Within GW (G₀W₀@PBE), Ga2S2Se (Imm2) is found to have a theoretical minimum vertical band gap of 1.754 eV.

Within PBE, FeCoNi2 (Pmm2) is found to have a net spin moment of 1.4 μB per atom.

Within PBEsol, orthorhombic perovskite BaTiO3 (+2% equibiaxial strain in (010), other strain components zero) (remark: without LO-TO splitting) is found to have a highest-frequency Γ mode without LO–TO splitting of 542 cm-1. As measured, unstrained BaTiO3 (Amm2) has a highest zone-centre phonon of 532 cm⁻¹ (Raman scattering).

Within PBE, YLuSi2O7 (C2) ((001) biaxial strain, ε = +0.8%) is found to have a strain energy of 0.957 meV atom⁻¹ and a mean biaxial stress (tension positive) of 1.624 GPa.

Zr4CN3 (Pm-3m) (external pressure of 7.5 GPa) was studied in PBEsol, where its unit-cell edge length a equals 4.540 Å, its ρ_calc equals 7.431 g/cm³, its average nearest-neighbor distance equals 2.270 Å and its average nearest-neighbor distance at the 6-coordinate Zr site equals 2.270 Å.

MnFePtNi5 (P4/mmm) (-3% equibiaxial strain in (100), other strain components zero) was studied in PBEsol, where its average nearest-neighbor distance equals 2.429 Å, its shortest Mn–neighbor distance in the first coordination shell equals 2.414 Å and its maximum first-shell bond length around manganese equals 2.498 Å.

Within r2SCAN+D3(BJ), Ga4TeSe3 (P3m1) is found to have an effective mass of electrons of 0.15 m₀.

Within SevenNet-0 (machine-learned potential), Si-XII ((0001) biaxial strain, ε = -1%) (remark: without LO-TO splitting) is found to have a highest-frequency Γ mode without LO–TO splitting of 342 cm-1. When unstrained Si (Fd-3m) is measured, the highest zone-centre phonon is 520 cm⁻¹ (Raman scattering).

Within LDA, InGa3Te4 (P3m1) ((0001) biaxial strain, ε = -1.6%) (remark: doubtful: the gap is so narrow that the bands may be inverted) is found to have a hole effective mass (harmonic mean over directions) of 0.126 m₀.

Within r²SCAN, Cs4CdPb3Br12 (Im-3m) (+2.4% equibiaxial strain in (001), other strain components zero) is found to have a strain energy of 7.247 meV atom⁻¹ and a mean biaxial stress (tension positive) of 1.214 GPa.

bcc W ((001) biaxial strain, ε = +2%) was studied in PET-OMat-S (machine-learned potential), where its strain energy equals 20.50 meV atom⁻¹ and its mean biaxial stress (tension positive) equals 9.856 GPa.

Within LDA, HgSiSb2 (R3m) (external pressure of 4.5 GPa) is found to have a theoretical band gap of 0.0 eV.

Within PET-OMAD-S (machine-learned potential), TiVGe2Si2 (F222) (+1.6% strain along the [100] axis, no transverse cell relaxation) is found to have a strain energy of 3.116 meV atom⁻¹ and a uniaxial stress σ (positive in tension) of 4.323 GPa.

Within r²SCAN, ThO2 (I41/amd) is found to have an E_form of -3.9 eV/atom. Experiment gives ThO2 (fluorite, Fm-3m) a formation enthalpy of -1226.4 kJ/mol (298 K, combustion calorimetry).

Within PET-OMat-S (machine-learned potential), Ag (Fm-3m) is found to have a volume per atom of 18 Å³ per atom. In experiments on Ag (Fm-3m), the volume is 17.05 Å³/atom (293 K, diffraction).

Within revPBE, Bi2FeAlO6 (P4/mmm) (external pressure of 12 GPa) is found to have an electronic density of states near the Fermi level (within about 0.2 eV) of 0.292 states/eV per atom and a spin polarisation in the vicinity of the Fermi level of -57.38 %.

Within PET-OMat-S (machine-learned potential), Cu2AlSb (Pmn2_1) (uniaxial strain ε = +3% along [001]) is found to have a volume per atom of 17 Å³ per atom.

Sn4S5Se3 (R3m) (-2.25% strain along the [1-100] axis, no transverse cell relaxation) was studied in LDA, where its theoretical minimum vertical band gap equals 0.278 eV. As measured, unstrained SnS1.25Se0.75 (alloy, P-3m1) has an optical gap of 1.71 eV (300 K, piezoreflectance).

Cs4CrPtF12 (R-3m) was studied in PET-OMat-S (machine-learned potential) (remark: without LO-TO splitting), where its highest-frequency Γ mode without LO–TO splitting equals 602 cm-1.

Within PET-OMat-S (machine-learned potential), marcasite FeTe2 is found to have a volume per atom of 21 Å³ per atom. When it is measured, the volume is 21.44 Å³/atom (diffraction).

BiNbSe4 (Cmmm) was studied in AM05, where its total density of states (TDOS) at EF equals 0.248 states/eV per atom.

GaAlAs2 (P3m1) was studied in GFN1-xTB (tight binding), where its elastic tensor component C44 equals 23.82 GPa.

La4O4SSe (P2/m) was studied in PBE, where its effective mass of electrons equals 0.98 m₀.

Within PBE+D3(BJ), 3R-MoS2 (R3m) (uniaxial strain ε = +3.6% along [11-20]) (remark: without LO-TO splitting) is found to have a highest-frequency Γ mode without LO–TO splitting of 457 cm-1. In the lab, unstrained MoS2 (P63/mmc) shows a highest zone-centre phonon of 470 cm⁻¹ (300 K, infrared reflectivity).